Calculated properties

In2NAs in R3m, (11-20) slab, thickness t = 5.8 Å | r²SCAN | computed E_g (direct) 0.803 eV
zincblende AlAs | PW91 | computed E_g (direct) 1.748 eV [experiment: smallest direct gap = 3.03 eV (zinc blende, 300 K)]
ZnTe in F-43m, (110) slab, thickness t = 6.6 Å | WC | computed E_g (direct) 1.817 eV [experiment: bulk ZnTe (F-43m): band gap = 2.3 eV (bulk)]
alpha-HgS | HSE | computed E_g (direct) 1.923 eV [experiment: band gap = 2.0 eV (hexagonal, 300 K)]
InGa2As2Sb in P3m1, (11-20) slab, thickness t = 8.5 Å | GGA-PBEsol | computed E_g (direct) 0.947 eV
Ge5Si in Imm2, (010) surface, 6.1 Å film, hydrogen-capped | HSE06@PBE | computed E_g (direct) 2.113 eV
hexagonal Li3Sb, (0001) slab, thickness t = 4.2 Å | PBE0@PBE | computed E_g (direct) 2.400 eV [experiment: Li3Sb (Fm-3m): smallest direct gap = 3.1 eV (film, optical)]
In3PAs2 in C2221 | HSEsol | computed E_g (direct) 0.686 eV [experiment: In3PAs2 (alloy, F-43m): band gap = 0.7 eV (0 K, transmission edge and photoluminescence)]
Pb6SSe2Te3 in C2/m | GGA-PBE | computed E_g (direct) 0.498 eV
PbO in P4/nmm, atomically thin sheet, 3 ML | DFT-LDA | computed E_g (direct) 1.970 eV [experiment: bulk PbO (P4/nmm): smallest direct gap = 2.84 eV (300 K, optical absorption)]
InGaZnO4 in R3m | vdW-DF | computed E_g (direct) 1.519 eV [experiment: InGaZnO4 (R-3m): band gap = 3.5 eV (single crystal)]
NbSeSBr2 in P-1 | DFT-LDA | computed E_g (direct) 1.296 eV
SnPtSe4 in P2/m, atomically thin sheet, number of layers: 1 | r2SCAN+rVV10 | computed E_g (direct) 1.488 eV
HfZrO4 in P2_1/m, (010) slab, thickness t = 7.2 Å | HSE06@PBE | computed E_g (direct) 5.575 eV
Cs2ClBr in R-3m, (10-10) surface, 4.4 Å film | GGA-PBE | computed E_g (direct) 3.336 eV
Sc2GaN3 in Cmc2_1 | r²SCAN | computed E_g (direct) 1.410 eV